Simulation summary

At the DFT-PBE level, ZrHf2SiO8 (space group I-42m) (remark: doubtful: it includes the strain energy of another functional's geometry) shows an E_f of -3.3 eV atom⁻¹.
At the WC level, LuLi2Cl5 (space group I4/m) (-0.75% uniaxial strain along [110]) shows a volume of 22 A^3/atom.
According to LAK, BiGaNi2 (space group Pmn2_1) has an average DOS within approximately ±0.2 eV of the Fermi level of 0.585 states/eV per atom.
At the AM05 level, Cu2CaSrO4 (space group P4/mmm) (-1% biaxial strain in the (110) plane) shows a volume of 12 A^3/atom.
At the DFT (r2SCAN) level, GaAlY4N6 (space group Cm) shows a volume of 15 A^3/atom.
At the EAM (force field) level, Cu4Co (space group P-1) shows a bulk elastic modulus of 131 GPa.
According to revTPSS, beta-strontium disilicide (space group I4_1/amd) (-0.75% biaxial strain in the (001) plane) has an average DOS within approximately ±0.2 eV of the Fermi level of 0.265 states/eV per atom.
At the DFT-PBE level, ordered Ta0.5Nb0.5P (space group Cm) shows a volume of 16 A^3/atom.
At the DFT-PBEsol level, PbMgS2 (space group P-4m2) (remark: doubtful: the cell is unstable against strain in DFT) shows a C11 of 59.02 GPa, a C12 of 33.10 GPa, a C13 of 44.47 GPa, a C33 of 59.85 GPa and a C44 of -21.44 GPa.
According to DFT-PBE, Ga2Co3Fe3C (space group P4mm) (+0.5% biaxial strain in the (001) plane) has a volume of 11 A^3/atom.
According to PW91, Sr2N (space group R-3m) (+2.4% uniaxial strain along [0001]) has a volume of 31 A^3/atom.
Experiment gives unstrained CoSi (P213) a highest zone-centre phonon of 420 cm⁻¹ (single crystal, infrared reflectivity). At the DFT-PBEsol level, B20 cobalt monosilicide (space group P2_13) (+1.5% biaxial strain in the (111) plane) (remark: without LO-TO splitting) shows a maximum zone-center phonon frequency (no LO-TO splitting) of 446 cm⁻¹.